Computed values

Fe3TlCd2 (space group P4/mmm)
functional: DFT-PBEsol
ΔHf: 0.5 eV atom⁻¹

USn (space group R-3m), +2.4% uniaxial strain along [0001], other dimensions held
functional: DFT (LDA)
remark: doubtful
Fermi-surface average of vF: 2.324 10⁵ m/s

Ar (space group Im-3m), at 2 GPa
functional: TASK
remark: doubtful
directional harmonic mean hole mass ⟨1/mh*⟩⁻¹: 2.454 m_0

A15 Nb3Al, at 4.5 GPa
functional: AM05
calculated energy band gap: 0.0 eV
measured: Nb3Al (Pm-3n) at ambient pressure: band gap 0 eV (a metal, no gap)

L10 NiFe (space group P4/mmm)
functional: HISS
electronic DOS in a window of about ±0.2 eV centered on the Fermi energy: 0.434 states/eV per atom
spin polarization near the Fermi level: -53.41 %
maximum local spin moment: 3.268 μ_B
measured: NiFe (alloy, Fm-3m): ordered moment 2.6 μB (for Fe, neutron diffuse scattering)

Rh5RuAl6 (space group Cmmm)
functional: DFT-PBEsol
K0: 215 GPa

Zr2Ni4ZnAl (space group P-3m1)
functional: DFT-r2SCAN
electronic DOS in a window of about ±0.2 eV centered on the Fermi energy: 0.673 states/eV per atom
modulus of rigidity (Hill average): 58.79 GPa
VRH Young's modulus: 157.0 GPa
c11: 244.8 GPa
c12: 127.5 GPa
c13: 111.2 GPa

Mo3Nb7 (space group C2/m), on the lattice of Ta3Nb7
functional: HISS
electronic DOS in a window of about ±0.2 eV centered on the Fermi energy: 0.910 states/eV per atom

MnFe8Pt2Ni (space group Pmm2)
functional: DFT-PBEsol
remark: doubtful
ΔHf: 0.0 eV atom⁻¹

Sr2Os4GeP3 (space group Amm2), at 3 GPa
functional: DFT-PBEsol
electronic DOS in a window of about ±0.2 eV centered on the Fermi energy: 0.378 states/eV per atom

CuPtF6 (space group P-1)
functional: HISS
calculated energy band gap: 4.8 eV

InGa3P4 (space group P3m1)
functional: GAM
calculated energy band gap: 1.4 eV